Simulation summary

Compound & Symmetry & System & observed & Functional & Remark & Result \\
\hline
orthorhombic magnesium silicon nitride & - & point defect C$_{\mathrm{N}}$ (site 1 of 2), sublattice concentration 1/16 & - & DFT-LDA & - & M$_{tot}$ per cell 0.999 μ_B; maximum spin magnetic moment on a single atom 0.294 μ_B \\
ScBi2AlO6 & R3 & - & - & DFT (PBE) & - & formation energy -2.2 eV/atom \\
anatase hafnium oxide & - & (001) face, d$_{slab}$ = 10.5 Å & - & r2SCAN meta-GGA & - & IP 6.2 eV \\
cubic Ta$_2$ReRu & Fm-3m & (110) face, d$_{slab}$ = 4.5 Å & - & SevenNet-l3i5 (machine-learned potential) & - & surface energy 2.0 J m-2 \\
InGaY2N4 & P-42m & - & - & PBE0@PBE & - & calculated largest energy gap near the Fermi level 2.215 eV; calculated HOMO-LUMO gap 2.215 eV \\
trigonal HgZnSeTe & P3m1 & (11-20) face, d$_{slab}$ = 8.6 Å & - & r2SCAN meta-GGA & - & IP 5.7 eV \\
monoclinic MgP$_2$SnS$_6$ & C2 & 2D sheet, 2 monolayers & - & r²SCAN+rVV10 & - & calculated min. direct gap 2.515 eV \\
Ra & Im-3m & - & - & DFT-LDA & - & density of electronic states g(E) within roughly 0.2 eV on either side of the Fermi level 1.143 states/eV per atom; average v$_F$ 3.581 10⁵ m/s \\
orthorhombic Si$_3$CGe$_2$ & Imm2 & point defect Ga$_{\mathrm{Si}}$ (next to 2 C), doped with 6.67% gallium, biaxially strained by +1.6% in the ordered crystal's own (001) plane & - & DFT (PBEsol) & - & density of electronic states g(E) within roughly 0.4 eV on either side of the Fermi level 0.095 states/eV per atom \\
CdO & Fm-3m & (001) surface, 9.6 Å film & - & optB86b-vdW & - & WF 5.2 eV \\
graphite (C) & P63/mmc & sheet, 1 layer & C (graphene, P63/mmc): work function = 4.34 eV (monolayer, film) & HSE06 hybrid DFT & doubtful & WF 4.3 eV \\
orthorhombic Hf$_2$V$_2$TiN$_5$ & Immm & - & - & PET-OMat-S (machine-learned potential) & - & arithmetic mean of the Voigt and Reuss shear moduli 134.7 GPa; E$_{Hill}$ 340.0 GPa; maximum zone-centre phonon frequency ω$_{max}$ of the modelled cell 588.5 cm⁻¹; Poisson's ratio (Voigt–Reuss–Hill average) 0.263; speed of sound (longitudinal, polycrystalline) 6.706 km s⁻¹; transverse elastic wave velocity in the polycrystal 3.805 km s⁻¹ \\
monoclinic MoW$_3$Te$_8$ & Pm & - & - & r²SCAN+rVV10 & - & density of electronic states g(E) within roughly 0.4 eV on either side of the Fermi level 0.242 states/eV per atom \\
trigonal InBPAs & P3m1 & (11-20) face, d$_{slab}$ = 5.6 Å & - & PBEsol+D3(BJ) & doubtful: it includes the strain energy of another functional's geometry & surface energy 0.7 J m-2 \\
monoclinic CdZnCl$_4$ & C2/m & 2D sheet, 2 monolayers & - & DFT-LDA & - & EA 4.4 eV \\
rhombohedral GeSb$_2$Se$_4$ & R3m & 2D sheet, 1L & - & rev-vdW-DF2 & doubtful & IP 5.0 eV \\